Computed values

Calculations on ScAuO2 (space group P63/mmc) (-0.5% biaxial strain in the (0001) plane) with DFT-PBEsol yield a volume of 13 Å3/atom.
With DFT (LDA), we obtain for KNaCu₂Se₂ (space group P3̄m1, trigonal) (-2% equibiaxial strain in (0001)) a volume of 20 Å3/atom.
Calculations on Ba₃Zn₂P₄ (space group C2/m, monoclinic) with GAM yield a volume of 27 Å3/atom.
With MACE-MPA-0 (machine-learned potential), we obtain for ZrAg₂Au (space group I4/mmm, tetragonal) a volume of 18 Å3/atom.
Calculations on W₂MoRu (space group Fm3̄m, cubic) with vdW-DF3-opt1 yield a volume of 15 Å3/atom.
With MACE-MPA-0+D3(BJ) (machine-learned potential), we obtain for SnO₂ (space group Pnma, orthorhombic) a volume of 13 Å3/atom. Measurements on SnO2 (P42/mnm) find a volume of 11.92 Å³/atom (diffraction).
Calculations on SrAg2GeS2Se2 (space group C2) with DFT-HSE06 yield a volume of 25 Å3/atom.
Calculations on Sn₃Si₇ (space group Imm2, orthorhombic) with OFR2 yield a volume of 24 Å3/atom.
Calculations on La₅SbP₄ (space group Immm, orthorhombic) with DFT-HSE06 yield a volume of 29 Å3/atom.
With DFT-HSE06, we obtain for Mo2Ag2Cu (space group I4mm) (at 12 GPa) a volume of 14 Å3/atom.
Calculations on AlBP₂ (space group P3m1, trigonal) (under 3 GPa) with DFT (LDA) yield a volume of 15 Å3/atom.
Calculations on CuHg2TlTe4 (space group Cm) with DFT-HSE06 yield a volume of 33 Å3/atom.
Calculations on Nb₂Ta (space group C2/m, monoclinic) (uniaxial [100] strain of +1.5%) with DFT-HSE06 yield a volume of 18 Å3/atom.
Calculations on HfSn₂O₆ (space group P3̄1m, trigonal) (uniaxial [0001] strain of -1.2%) with DFT-r2SCAN yield a volume of 12 Å3/atom.
With DFT-HSE06, we obtain for Ga₄Al₂As₅Sb (space group P3m1, trigonal) a volume of 24 Å3/atom.
With PET-MAD-S 1.6 (machine-learned potential), we obtain for CSi₃ (space group P3m1, trigonal) a volume of 15 Å3/atom.
With DFT-PBEsol, we obtain for Al₅N₂As₃ (space group R3m, rhombohedral) (under 3 GPa) a volume of 17 Å3/atom.
Calculations on ZrTi₂Pt₃GeSi₂ (space group Cm, monoclinic) with DFT-r2SCAN yield a volume of 18 Å3/atom.
With Vashishta (force field), we obtain for InP (space group P42/mnm) a volume of 28 Å3/atom. Measurements on InP (F-43m) find a volume of 25.41 Å³/atom (diffraction).
With DFT-PBEsol, we obtain for AlScN₂ (space group C2/m, monoclinic) (+1.5% equibiaxial strain in (100)) a volume of 10 Å3/atom.
Calculations on Ca₂LaCu (space group P4mm, tetragonal) with mBEEF yield a volume of 33 Å3/atom.
With PET-OMat-S (machine-learned potential), we obtain for HfMoGa (space group P4/nmm, tetragonal) a volume of 18 Å3/atom.
Calculations on CaGe4O9 (space group C2) with DFT-r2SCAN yield a volume of 12 Å3/atom.
With DFT-PBEsol, we obtain for WNbSi2 (space group P4mm) a volume of 15 Å3/atom.